1. SnS–SnSe mixed crystal with 35% SnSe and Na impurities at a density of 10^18.62 cm⁻³ (growth conditions: 200 °C, anion share 1): HSE (33% exact exchange) defect energies in mass action log10 of the holes per cm³ 18.62, log10 of the compensating charge per cm³ 12.07, supersaturation 0.0644 eV
2. Gd₂Pt₆Cu₂B (#38): r2SCAN volume 16.4 Å³ per atom
3. Li₃SbO₃ (#148): r2SCAN density 3.19 g/cm³, energy above competing phases 162 meV/atom, cohesive energy 4.02 eV/atom
4. potassium orthovanadate (#198): HSE06 computed least direct gap 5.74 eV
5. CaAlSi (#194), (10-13) surface plane: r2SCAN surface energy 0.96 J/m²
6. 42 nm of Si with 6×10²⁰ cm⁻³ P on 2×10¹⁷ cm⁻³ B, after 0.001 s at 1250 °C: our DFT code (PBEsol) sheet resistance 113 Ω/sq, active dopant at the surface 40.5 10¹⁹ cm⁻³
7. CsTl₂F₃ (#11): HSE06 computed band gap 3.80 eV
8. orthorhombic bismuth vanadate: HSE06 computed band gap 3.66 eV
9. HgGa₂SeS₃ (#1), (201) surface plane: HSE06, with the vacuum from r²SCAN+rVV10 ionisation energy by HSE06 7.18 eV, electron affinity by HSE06 4.67 eV
10. SrS2 (I4/mcm): r2SCAN energy of formation -1.62 eV per atom
11. beta-vanadium pentoxide (#11): r²SCAN+rVV10 density 3.87 g/cm³, energy above competing phases 10 meV/atom, cohesive energy 5.94 eV/atom [experiment: V2O5 (Pmmn): density 3.352 g/cm³ (295.8 K); V2O5 (orthorhombic, Pmmn): cohesive energy 3802 kJ/mol (atomization energy at 0 K)]
12. CH₂-bridged silicon dimer terminated by H₃C (left) and CH₃ (right) at a strain of +2%: Quantum ESPRESSO (PBE, equivalent core) Si 2p shift of the left atom 0.46 eV, Si 2p shift of the right atom 0.47 eV
13. Ca₂Pt₃Ga (#166): r2SCAN net moment 0.00 μB per atom
14. NaMgAlF₆ (#74): r2SCAN computed least direct gap 7.51 eV
15. Hf₂Pb₂S (#164): r2SCAN energy of formation -0.56 eV per atom
16. Ba₂PdO₃ (#71): HSE06 computed band gap 1.68 eV
17. AsTe3 (P2/m), no spin: r²SCAN+rVV10 volume 32.1 Å³ per atom
18. Cs₈Nb₂O₉ (#2): r2SCAN density 4.61 g/cm³, energy above competing phases 18 meV/atom, cohesive energy 4.47 eV/atom
19. potassium orthosilicate (#137): r2SCAN volume 16.7 Å³ per atom [experiment: K4SiO4 (P21/c): volume 17.59 Å³/atom (diffraction)]
20. BaAl3 (I41/amd): r2SCAN volume 26.2 Å³ per atom
21. BaTh2RhIr2 (Cmcm), (010) surface: PBE surface energy 0.14 J/m²
22. InTiSBr5 (Pc): r²SCAN+rVV10 net moment 0.00 μB per atom
23. ZrAu₃ (#59), (001) surface plane: RPBE adsorption energy of C by RPBE 2.77 eV, adsorption energy of CO by RPBE -1.00 eV, adsorption energy of C less that of CO by RPBE 3.77 eV
24. Ta₂SiB₂ (#65), (010) surface plane, alternative termination: r²SCAN+rVV10 surface energy 2.35 J/m²